According to optB88-vdW, epsilon-dititanium nitride in P42/mnm has a N(E) within ~0.2 eV of EF of 0.503 states/eV per atom.
At the r2SCAN level, ordered Cd0.5Hg0.5S0.5Se0.5 in R3m (uniaxial strain ε = -0.5% along [0001]) (remark: without LO-TO splitting) shows a maximum zone-center phonon frequency (no LO-TO splitting) of 258 cm⁻¹.
According to r2SCAN, Ba2LaCu2TlO7 in Pmm2 (uniaxial strain ε = +1% along [001]) has a mean atomic volume of 15 Å^3/atom.
At the PW91 level, Nb3CS2 in P-3m1 shows a N(E) within ~0.4 eV of EF of 0.710 states/eV per atom.
According to HSE06@PBE, ordered K0.5Na0.5HO in Pm (lattice fixed to that of RbNaH2O2) has a calculated Eg^dir of 4.369 eV.
At the PBEsol level, SrPbZrTiO6 in P4mm (remark: doubtful) shows an electron effective mass of 0.75 m_0.
According to PBE, BaHgO2 in R-3m (+1.6% uniaxial strain along [1-100]) has a mean atomic volume of 25 Å^3/atom. Measurements on unstrained BaHgO2 (P6322) find a volume of 20.59 Å³/atom (diffraction).
According to PBE, beta-gallium mononitride ((110)-plane biaxial strain: +3%) has an electron effective mass of 0.13 m_0. In experiments on unstrained GaN (zincblende, F-43m), the electron mass is 0.15 m_e (band edge).
At the PET-OMat-S (machine-learned potential) level, HfWN2 in P3m1 shows an incompressibility of 207 GPa.
According to PBEsol, orthorhombic PtSi in Pnma (-3% biaxial strain in the (001) plane) has a mean atomic volume of 14 Å^3/atom. Experimentally, unstrained PtSi (Pnma) has a volume of 14.95 Å³/atom (diffraction).
At the PBE level, Sr5Si3 in I4/mcm ((001)-plane biaxial strain: +0.5%) (remark: doubtful) shows a N(E) within ~0.4 eV of EF of 0.482 states/eV per atom.
At the optB88-vdW level, fluorite-type CoSi2 in Fm-3m shows a mean atomic volume of 13 Å^3/atom. Experimentally, CoSi2 (Fm-3m) has a volume of 12.87 Å³/atom (diffraction).
According to PBE, Cu6ZnBi in Pmm2 (+2% biaxial strain in the (010) plane) has a N(E) within ~0.2 eV of EF of 0.293 states/eV per atom, an E_strain of 2.721 meV per atom and a mean biaxial stress (tension positive) of 1.686 GPa.
At the rVV10 level, stannous iodide in R-3m (remark: without LO-TO splitting) shows a maximum zone-center phonon frequency (no LO-TO splitting) of 144 cm⁻¹.
At the PBE+D3(BJ) level, V3S4Se2 in P-3m1 (uniaxial strain ε = +1% along [11-20]) shows a unit-cell parameter a of 3.207 Å, a lattice constant c of 17.19 Å, a mass per unit volume of 4.735 g cm⁻³, a mean nearest-neighbour distance of 2.367 Å, a smallest first-neighbour distance of vanadium of 2.327 Å and a longest center-to-vertex distance in the V coordination polyhedron of 2.481 Å.
At the PBE+D3 level, Au2Bi in P63/mmc (at 1 GPa) shows a N(E) within ~0.2 eV of EF of 0.368 states/eV per atom.
At the PET-OMAD-S (machine-learned potential) level, Co2CuPtAl4 in P1 (uniaxial strain ε = -0.8% along [001]) shows an E_strain of 0.550 meV per atom and a σ_uniaxial (tensile > 0) of -1.707 GPa.
According to r2SCAN, InBP2 in P-4m2 ((001)-plane biaxial strain: +1.5%) has an E_strain of 4.215 meV per atom and a mean biaxial stress (tension positive) of 2.549 GPa.
At the PBE level, tetragonal CaTiO3 in I4/mcm shows an E_f of -3.1 eV atom⁻¹. In experiments on CaTiO3 (Pnma), the formation enthalpy is -1660.6 kJ/mol, or -3.4422 eV/atom (298 K).
According to r2SCAN, Hf2W3N5 in R-3m (remark: doubtful) has a N(E) within ~0.2 eV of EF of 0.473 states/eV per atom.
At the LDA level, ordered InGa0.5Al0.5O3 in R3 (under uniaxial strain of +2.25% in the [0001] direction, other dimensions fixed) shows a calculated Eg^dir of 1.744 eV.
At the PBE level, MgZnO2 in P-4m2 (-2.4% biaxial strain in the (110) plane, other dimensions held) shows a directionally averaged hole effective mass (harmonic mean) of 0.836 m_0, an E_strain of 12.62 meV per atom and a mean biaxial stress (tension positive) of -6.912 GPa.
At the rev-vdW-DF2 level, MnBi2Te4 in R-3m ((0001)-plane biaxial strain: +3%) shows a calculated Eg of 0.3 eV. Measurements on unstrained MnBi2Te4 (R-3m) find a band gap of 0.17 eV (single crystal, 30 K, infrared interband onset).
According to PET-MAD-S 1.6 (machine-learned potential), Ti4CN3 in Pmmm (remark: without LO-TO splitting) has a maximum zone-center phonon frequency (no LO-TO splitting) of 620 cm⁻¹.
According to PBEsol, fluorite calcium difluoride (uniaxial strain ε = +1% along [001]) has a static k value of 8. Measurements on unstrained CaF2 (fluorite, Fm-3m) find a static permittivity of 6.92 (298 K).
According to PBEsol, ordered Cd0.5Zn0.5S in P3m1 ((0001)-plane biaxial strain: +3%) has a calculated Eg of 1.1 eV.
At the WC level, Ru2Co2CuAl3 in P2/m shows a N(E) within ~0.2 eV of EF of 0.950 states/eV per atom.
According to r2SCAN, ordered In0.5Ga0.5P0.5Sb0.5 in Pmm2 ((100)-plane biaxial strain: -1.2%) has a mean atomic volume of 27 Å^3/atom.
According to Stillinger-Weber (force field), ordered Cd0.5Hg0.5S in P3m1 (lattice fixed to that of CdHgSe2) has an incompressibility of 46 GPa.
According to PBEsol, PtCu4 in R-3m ((0001)-plane biaxial strain: +1%) has a N(E) within ~0.2 eV of EF of 0.340 states/eV per atom, an E_strain of 2.652 meV per atom and a mean biaxial stress (tension positive) of 3.448 GPa.
According to HSE06@PBE, CsPbI3 in Pm-3m (on the lattice of RbPbI3) has a calculated Eg^dir of 1.547 eV.
According to MACE-MPA-0 (machine-learned potential), lanthanum hexaboride in Pm-3m has a mean atomic volume of 10 Å^3/atom. As measured, it has a volume of 10.26 Å³/atom (diffraction).